DFT results

* 6H-silicon carbide [No. 186]: AM05 reciprocal of the direction-averaged inverse hole effective mass 0.609 m0 [observed: hole mass = 1 m_e (6H, single overall value)]
* Sb2Se3, sheet: LDA ionization potential 5.3 eV
* KNbO3 [Pm-3m]: PBEsol effective mass of electrons 0.38 m0
* monoclinic HZO (HfZrO4) [No. 7], (001)-plane biaxial strain: -0.5%: PET-MAD-S 1.6 (machine-learned potential) volume per atom 11 Å^3/atom
* hexagonal Y2MgTe4 [No. 187], (0001)-plane biaxial strain: +2%: r2SCAN volume per atom 42 Å^3/atom
* monoclinic GaInBSb3 [No. 8], under uniaxial strain of -1% in the [010] direction: PBE maximum distance from In to its first-shell neighbors 2.864 Å, average lateral strain 0.206 %
* TaSTe, sheet: SevenNet-0 (machine-learned potential) (remark: without LO-TO splitting) maximum zone-center phonon frequency (no LO-TO splitting) 259 cm^-1
* monoclinic Cu4Ni3 [No. 12], under uniaxial strain of +1.5% in the [010] direction: MEAM (force field) strain-induced change in total energy 1.385 meV/atom, uniaxial normal stress (compression negative) 2.510 GPa
* SnS, sheet, on the lattice of SnSe: HSE06 ionization potential 5.2 eV
* tetragonal CaFCl [No. 129], under biaxial strain of +1.5% in the (001) plane, other dimensions fixed: LDA (remark: without LO-TO splitting) maximum zone-center phonon frequency (no LO-TO splitting) 345 cm^-1
* orthorhombic Ni3Co3Fe2 [No. 47], under uniaxial strain of -2.4% in the [100] direction: PBE density of states N(E) averaged over approximately EF ± 0.2 eV 0.839 states/eV per atom, spin polarization ratio near the Fermi energy -62.79 %, largest atomic spin magnetic moment 2.705 μB, strain-induced change in total energy 2.552 meV/atom, uniaxial normal stress (compression negative) -2.906 GPa
* hexagonal NbMoHf2N4 [No. 187]: PET-MAD-S 1.6 (machine-learned potential) softest optical mode frequency at q = 0 (negative if unstable) 88.16 cm^-1
* orthorhombic VTi2WO8 [No. 21]: PBEsol calculated band gap Eg 0.0 eV
* LaSb5O12 [R-3m], +1.2% biaxial strain in the (0001) plane: revPBE strain-induced change in total energy 2.437 meV/atom, ⟨σ∥⟩ (tension positive) 2.111 GPa
* orthorhombic FeRuBi2O6 [No. 25]: AM05 (remark: doubtful) net magnetization 0.3 μ_B/atom
* cubic barium bromide (BaBr2) [No. 225], lattice parameters set to BaCl2 values: PBE softest optical mode frequency at q = 0 (negative if unstable) 124.8 cm^-1, average ε∞ 3.556, long-wavelength refractive index n∞ averaged over polarisation directions 1.886, birefringence (ne − no) 0.000 [observed: unstrained BaBr2 (Pnma): refractive index = 1.75 (single value)]
* cubic AuCa2As [No. 225], (110)-plane biaxial strain: +1.5%: CHGNet 0.3.0 (machine-learned potential) strain-induced change in total energy 1.423 meV/atom, ⟨σ∥⟩ (tension positive) 0.597 GPa
* β-AlPt: PBEsol ρ 12.90 g cm⁻³, average distance from each atom to its closest neighbor 2.648 Å, lattice constant a 3.058 Å, average Pt-site bond length (8 nearest neighbors) 2.648 Å [observed: AlPt (P213): density = 12.8 g/cm³ (X-ray)]
* rhombohedral ScBN2 [No. 155]: rev-vdW-DF2 ρ 3.042 g cm⁻³, average distance from each atom to its closest neighbor 1.611 Å, lattice constant a 4.991 Å, c-axis lattice parameter 19.08 Å, average Sc-site bond length (3 nearest neighbors) 2.029 Å
* InGaN2 [P3m1], -1.5% uniaxial strain along [1-100]: PBEsol average lateral strain 0.416 %
* rhombohedral AlGaO3 [No. 155]: LDA calculated lowest direct bandgap 4.296 eV [observed: AlGaO3 (alloy, R-3c): band gap = 6.45 eV (film, XPS energy-loss onset)]
* orthorhombic MoWO6 [No. 35], under uniaxial strain of -1.5% in the [001] direction: PET-OMAD-S (machine-learned potential) volume per atom 14 Å^3/atom
* MgTe [Fm-3m]: PBEsol ρ 4.897 g cm⁻³, average distance from each atom to its closest neighbor 2.953 Å, lattice constant a 5.906 Å, average Mg-site bond length (4 nearest neighbors) 2.953 Å [observed: MgTe (wurtzite, P63mc): density = 3.86 g/cm³ (calculated (X-ray) density)]
* orthorhombic CuMgP [No. 62], under biaxial strain of +2% in the (100) plane, other dimensions fixed: PBEsol strain-induced change in total energy 8.452 meV/atom, ⟨σ∥⟩ (tension positive) 4.638 GPa
* InAlO3 [R3m], on the lattice of GaAlO3: SevenNet-0 (machine-learned potential) GH 74.84 GPa, modulus of elasticity (Hill average) 207.6 GPa, elastic modulus C11 381.2 GPa, elastic modulus C12 286.8 GPa, elastic modulus C13 234.2 GPa, elastic modulus C33 484.0 GPa
* rhombohedral TiMg2GeO6 [No. 146], (0001)-plane biaxial strain: -0.5%: BLYP effective mass of electrons 1.33 m0
* monoclinic Pt4GeSi3 [No. 6]: PBEsol density of states N(E) averaged over approximately EF ± 0.2 eV 0.231 states/eV per atom, GH 69.49 GPa, modulus of elasticity (Hill average) 185.4 GPa
* trigonal Co2Mn [No. 164], under 7.5 GPa pressure: PET-OMAD-S (machine-learned potential) (remark: without LO-TO splitting) maximum zone-center phonon frequency (no LO-TO splitting) 338 cm^-1
* ScAlO3 [Imma]: AM05 (remark: doubtful: it includes the strain energy of another functional's geometry) heat of formation -3.3 eV atom⁻¹
* Cd3SeTe2 [P3m1], -3.6% uniaxial strain along [0001]: PBEsol volume per atom 32 Å^3/atom
* CuAuO2 [R-3m]: r2SCAN density of states N(E) averaged over approximately EF ± 0.2 eV 0.456 states/eV per atom, mean Fermi velocity ⟨vF⟩ 3.476 10⁵ m/s
* rhombohedral Mg2PCl [No. 160], (0001)-plane biaxial strain: +1.2%: MACE-MPA-0 (machine-learned potential) (remark: without LO-TO splitting) maximum zone-center phonon frequency (no LO-TO splitting) 371 cm^-1